crystal & symmetry & functional & incompressibility [GPa] & measured \\
\hline
lanthanum niobate (LaNbO₄) & No. 4 & r²SCAN & 134 & LaNbO4 (C2/c): bulk modulus 111 GPa \\
BeBCN₃ & No. 176 & r²SCAN & 115 & - \\
BaAcScZrO6 & P1 & r²SCAN & 157 & - \\
FeAlBP₃O₁₂ & No. 173 & r²SCAN+U & 82 & - \\
Zr₂TeO₆ & No. 14 & r²SCAN+D4 & 108 & - \\
ScMnCo₄Al₂ & No. 141 & r²SCAN & 149 & - \\
Nd₄O₅Se & No. 164 & r²SCAN+rVV10 & 125 & - \\
Li₂Sn₂S₃ & No. 166 & r²SCAN+rVV10 & 54 & - \\
LiSrSb & No. 62 & r²SCAN+rVV10 & 37 & - \\
germanium dioxide (GeO₂) & No. 61 & r²SCAN & 229 & GeO2 (rutile, P42/mnm): bulk modulus 258 GPa (K' fixed at 7) \\
LaZn₂NbN₄ & No. 121 & r²SCAN & 126 & - \\
bismuth oxychloride (BiOCl) & No. 166 & r²SCAN+rVV10 & 35 & BiOCl (P4/nmm): bulk modulus 54 GPa (nanostructure, high-pressure X-ray diffraction) \\
Sr2Y4Bi3O4Te & P4/mmm & r²SCAN & 61 & - \\
Ti₄ON₄ & No. 87 & PBEsol & 254 & - \\
W3Mo & Pm-3n & r²SCAN+rVV10 & 310 & - \\
BiAlS₃ & No. 62 & r²SCAN & 42 & - \\
K₂Ni₃TeO₈ & No. 14 & r²SCAN+U & 75 & - \\
Cu₄Co₃GaO₈ & No. 166 & r²SCAN+U & 193 & - \\
Rb7BaHfNb7O24 & R3m & r²SCAN & 115 & - \\
Ba₂Cu₃O₅ & No. 65 & r²SCAN+U & 105 & - \\
LaPb₃O & No. 129 & r²SCAN & 47 & - \\
Sn2Ge3SiO12 & Cmm2 & r²SCAN & 242 & - \\
Tl₃Ni₄InO₁₄ & No. 166 & r²SCAN+U & 211 & - \\
Tl3AsS3 & P213 & r²SCAN+rVV10 & 27 & - \\